Simulation summary

Hf₄NiSn (101) [P4/mcc], 6.3 Å slab
functional: HSE06
DOS within ~0.2 eV of EF: 0.654 states/eV per atom

RbNdS₂ [R3̄m]
functional: SevenNet-0+D3(BJ) (machine-learned potential)
average volume per atom: 28.8 Å3/atom
observed: volume 29.06 Å³/atom (293 K, diffraction)

Zn₂CdTe₃ (100) [Cmc2₁], 6.6 Å slab
functional: r²SCAN
EA: 3.35 eV

HfPtPd2 [Cmcm]
functional: HSE06
computed band gap: 0.00 eV

Sr₃Al₂SnO₉ [P3̄m1], neutral V_Al, 45-atom host supercell
functional: HSEsol
DOS within ~0.4 eV of EF: 0.475 states/eV per atom

Cs4AgI3 [Cmmm], Cu substituting for Ag, 1 in 4
functional: HSE06
lattice parameter a: 11.06 Å
lattice parameter b: 15.62 Å
lattice parameter c: 5.517 Å
average bond length at the dopant site (6 nearest neighbors): 3.872 Å
relative variation of the volume per atom: -0.405 %

CoPt5 [P4/mmm]
functional: EAM (force field)
average volume per atom: 14.3 Å3/atom

Y₂FeAl₅Ga [I4mm]
functional: r²SCAN
remark: doubtful
incompressibility: 86 GPa

HfN [P63/mmc], (11-20) surface, 4.7 Å film
functional: HSE06
remark: doubtful: it includes the strain energy of another functional's geometry
surface energy σ: 2.63 J/m²

BaSiP₂O₈ [C2/m], Sn_P, substituted fraction x = 1/8
functional: vdW-DF2
total magnetic moment per cell: 1 μ_B
largest on-site spin moment: 0.603 μ_B

SnSi7Ge8 [P3m1]
functional: r²SCAN
ΔHf: 0.05 eV per atom

PtPd4Ag4 [I4/mmm]
functional: PBEsol
average volume per atom: 15.4 Å3/atom